At the r2SCAN meta-GGA level, Nb2TaSiGe5 in C2 (+1.2% biaxial strain in the (001) plane) shows a lattice constant a of 5.005 Å, a b lattice parameter of 8.667 Å, a cell length c of 6.706 Å, a ρ of 8.653 g cm⁻³, an average distance from each atom to its closest neighbor of 2.634 Å and a distance from niobium to the closest atom in its first coordination shell of 2.641 Å. According to GGA-PBEsol, monoclinic Co3CuNi4 in Cm (biaxially strained by -1.5% in the (001) plane) has a magnetization M of 0.91 μ_B/atom. According to HSE06+D3(BJ), ZrTi4S10 in P-3m1 has a calculated energy gap of 0.83 eV. According to HSE06 hybrid DFT, orthorhombic Sc6S2OSe6 in Imm2 (biaxially strained by -2.4% in the (001) plane) has an average volume per atom of 31.5 A^3/atom. According to GGA-PBEsol, hexagonal CrRhAs in P-62m (120° magnetic order) has a calculated energy gap of 0.00 eV. As measured, CrRhAs (P-62m) has a band gap of 0 eV (a metal, no gap). According to HISS, TiRhPtCu in Pmmm (at 4.5 GPa) has a calculated energy gap of 0.00 eV. At the rVV10 level, triclinic C18H12Cl4 in P-1 (remark: doubtful: the cell isn't fully relaxed) shows an electron effective mass m* of 0.59 m0. According to WC, tetragonal RuSe2 in P42/mnm (remark: doubtful: the average over energy may be far from the value at the Fermi level itself, and can even change the other way) has an average DOS within approximately ±0.2 eV of the Fermi level of 0.508 states/eV per atom. At the GW (G0W0 from r²SCAN) level, rhombohedral InGa3BP5 in R3m (biaxially strained by -1.5% in the (11-20) plane) shows a calculated energy gap of 0.82 eV. At the PET-OMat-S (machine-learned potential) level, CdAl4P4S in R3m shows a formation energy of -0.63 eV per atom. At the r2SCAN meta-GGA level, tetragonal Mg2La2Sb2C in I4/mmm shows an average volume per atom of 25.2 A^3/atom. At the SOGGA11 level, InPt5Pd2 in I4/mmm shows a formation energy of -0.20 eV per atom. At the MACE-MPA-0 (machine-learned potential) level, hexagonal RhGa2Al6 in P-62m shows a single-crystal elastic constant C44 of 26.54 GPa, a Poisson's ratio (Voigt–Reuss–Hill average) of 0.392, a longitudinal sound velocity v_l (polycrystalline) of 4.869 km s⁻¹, an aggregate shear-wave velocity V_S of 2.055 km s⁻¹ and a Debye temperature Θ_D from the average sound velocity of 272.8 K. At the HSE03 level, Pt2ZnGe2 in P-3m1 (at 6 GPa) shows an average DOS within approximately ±0.2 eV of the Fermi level of 0.251 states/eV per atom. According to rVV10, triclinic CH3N3O2Se in P-1 (pressure: 4 GPa) (remark: without LO-TO splitting) has a highest-frequency Γ mode without LO–TO splitting of 3128 cm⁻¹. At the WC level, rhombohedral LaCr4Se8 in R-3m (non-spin-polarized) (remark: doubtful: it includes the strain energy of another functional's geometry) shows an E − E(FM start) of 815.1 meV per Cr atom. At the r²SCAN-L level, trigonal Rb3ClBr2 in P-3m1 shows a calculated minimum direct band gap of 4.740 eV. According to r2SCAN meta-GGA, L12 TiCo3 in Pm-3m (+2.4% uniaxial strain along [111], other dimensions held) (remark: doubtful) has an average DOS within approximately ±0.2 eV of the Fermi level of 0.824 states/eV per atom, a mean Fermi speed of 2.765 10⁵ m/s, a spin polarisation near the Fermi level of -92.98 %, a highest spin magnetic moment among all atomic sites of 1.312 Bohr magnetons, an energy difference ΔE with respect to the unstrained lattice of 7.631 meV per atom and a σ (uniaxial, tension positive) of 8.572 GPa. According to PET-MAD-S 1.6 (machine-learned potential), monoclinic MgPb2SnTe3S in Pm (remark: without LO-TO splitting) has a highest-frequency Γ mode without LO–TO splitting of 261 cm⁻¹. At the r2SCAN meta-GGA level, GaB2As2Sb in Imm2 shows a formation energy of 0.09 eV per atom. According to TM, hexagonal CaNi2Ga in P63/mmc has a calculated energy gap of 0.00 eV. At the PET-OMat-S (machine-learned potential) level, cubic YReNi4 in F-43m shows a longitudinal sound velocity v_l (polycrystalline) of 4.425 km s⁻¹, an aggregate shear-wave velocity V_S of 1.844 km s⁻¹ and a Debye temperature Θ_D from the average sound velocity of 259.6 K. According to r2SCAN meta-GGA, monoclinic RuWO5 in C2/c has a formation energy of -1.57 eV per atom. According to r²SCAN+SOC, monoclinic Au6In5 in C2/m (-4.5% [100] uniaxial strain) has a calculated energy gap of 0.00 eV. According to optB88-vdW, C10H4F3NO2S in P21/c (at 8 GPa) (remark: doubtful) has an electron effective mass m* of 8.78 m0. According to DFT-LDA, Sn2STe in R-3m has an energy per atom referenced to the Amm2 structure of -52.05 meV per atom. At the MACE-MPA-0 (machine-learned potential) level, orthorhombic UCo2Si2 in Fmmm (biaxially strained by +2% in the (001) plane) shows an average volume per atom of 14.9 A^3/atom. At the HISS level, PbGe3SSe3 in Cm shows an average volume per atom of 24.7 A^3/atom. At the rVV10 level, HfWSe4 in P2/m (+0.75% biaxial strain in the (001) plane) shows an average DOS within approximately ±0.2 eV of the Fermi level of 0.585 states/eV per atom, an energy difference ΔE with respect to the unstrained lattice of 1.042 meV per atom and a mean in-plane stress σ_∥ (positive = tensile) of 0.921 GPa. According to r2SCAN meta-GGA, HfZr3Co4Pt4In4 in P-43m (spins tetrahedral) (remark: doubtful) has a total energy relative to the calculation initialised with parallel magnetic moments of -5.780 meV per Co atom. At the r2SCAN meta-GGA level, tetragonal Cu2HgSiSe4 in I-42m shows a compression modulus of 67 GPa. According to SevenNet-0 (machine-learned potential), tetragonal Hf3Mn2Pd in P4/mmm has a compression modulus of 158 GPa.